DFT results

DFT (PBEsol) predicts that Pd2Cd3 (space group P-3m1) has a density of 9.495 g/cm³, a nearest-neighbor distance averaged over all atoms of 2.725 Å, a lattice constant a of 4.504 Å, a unit cell dimension c of 5.476 Å and an avg. 1NN shell distance (Cd site) of 2.931 Å. PET-OMat-S (machine-learned potential) gives 2H-SiC (space group P63mc) (-0.8% biaxial strain parallel to (0001)) a strain energy Es of 2.509 meV/atom and a ⟨σ∥⟩ (tension positive) of -4.870 GPa. DFT (PBE) predicts that Cr (space group Im-3m) (at 8 GPa) has an atomic volume of 11.2 Å³/atom. When Cr (Im-3m) at ambient pressure is measured, the volume is 11.99 Å³/atom (diffraction). HSE06+D3(BJ) predicts that antifluorite Na2Se (uniaxial strain ε = +3% along [001]) has a theoretical minimum direct energy gap of 2.953 eV. RPBE gives rhombohedral WVCO (space group R3m) an atomic volume of 11.0 Å³/atom. GW (G0W0@PBE) predicts that B3 BeSe has a theoretical E_gap of 3.72 eV. When BeSe (F-43m) is measured, the band gap is 4.2 eV. DFT (PBEsol) gives rhombohedral InBP2 (space group R-3m) an electronic DOS in a window of about ±0.2 eV centered on the Fermi energy of 0.359 states/eV per atom, a mean carrier speed at the Fermi energy of 9.599 10⁵ m/s, a directionally averaged bare plasma frequency of 8.730 eV, a Drude plasma frequency for light polarized in the basal plane of 8.382 eV, an ωp ∥ c of 9.386 eV and a directionally averaged resistivity–mean free path product of 7.492 10⁻¹⁶ Ω m². DFT (r2SCAN) predicts that tetragonal B2NAs (space group P-4m2) (at a pressure of 9 GPa) has an atomic volume of 9.2 Å³/atom.